1. MnNF (Pmn2₁, #31), -2% uniaxial strain along [001]: DFT-PBEsol atomic volume 10.4 Å³/atom
2. vacancy-ordered double perovskite cesium platinum iodide: SevenNet-l3i5+D3(BJ) (machine-learned potential) atomic volume 40.7 Å³/atom; vs observed: volume = 40.73 Å³/atom (diffraction)